DFT results

DFT-r2SCAN run on Co2NiCu (space group P3m1) (remark: without LO-TO splitting) finished: highest-frequency Γ mode without LO–TO splitting = 317 1/cm
DFT-PBEsol run on BaAg4As2 (space group P42/mnm), (001) surface, 8.6 Å film finished: work function = 4.00 eV
DFT-r2SCAN run on Ce2S3, (001) film, about 8 Å thick, with Se for the outermost S finished: largest single-site spin moment (m_max) = 0.980 Bohr magnetons
DFT-PBEsol run on Ca2 Rh2 Sb1 (space group #15), (100)-oriented surface, thickness t = 19.2 Å finished: mean nearest-neighbor separation = 2.738 Å, distance between the top and bottom atomic planes of the slab = 17.31 Å, shortest interatomic distance = 2.542 Å
vdW-DF run on Nb5AsTe2 (space group Cm), close pair finished: near-Fermi-level density of states (DOS, window half-width ≈ 0.4 eV) = 0.761 states/eV per atom
DFT-r2SCAN run on zirconium disilicide (ZrSi2) (space group #11) finished: average volume per atom = 16.8 Å³/atom; vs expt.: ZrSi2 (Cmcm): volume 16.71 Å³/atom (diffraction)
DFT-HSE06 run on TaP (space group I41md), Zr substituting for Ta, 1 in 18 (remark: doubtful: it includes the strain energy of another functional's geometry) finished: substitution energy = -0.48 eV
DFT-HSE06 run on Al3 Ru1 Sn2 Y3 (space group #157), v_Sn^× center, 27-atom simulation cell finished: near-Fermi-level density of states (DOS, window half-width ≈ 0.4 eV) = 0.286 states/eV per atom